First-principles data

| Crystal | Symmetry | System | Theory | Calculated band gap [eV] | experiment |
|---|---|---|---|---|---|
| zirconium silicate (ZrSiO4) | I4_1/amd | (110) facet, 9.4 Å film | RPBE | 4.10 | bulk ZrSiO4 (I41/amd): band gap = 7.1 eV (estimate from synchrotron-excited luminescence spectra) |
| HfZr2S6 | P-3m1 | (0001) facet, 8.7 Å film | GGA-PBEsol | 0.39 | - |
| BiSbI6 | R3 | sheet, 3 layers | r²SCAN+D3(BJ) | 2.44 | - |
| calcium magnesium silicide (CaMgSi) | P-6m2 | - | GGA-PBE | 0.00 | CaMgSi (Pnma): band gap = 0.26 eV (photoemission) |
| ordered Si0.75Ge0.25O2 | P2 | - | HSE | 6.38 | - |
| Pb4Hf2TiSnO12 | I4mm | - | HSE | 3.50 | - |
| ordered Si0.5Sn0.5 | Pmm2 | (100) facet, 6.4 Å film, hydrogen-capped | HSE | 2.03 | - |
| ordered InP0.5As0.5 | R3m | (11-20) facet, 8.6 Å film | HSE | 1.62 | - |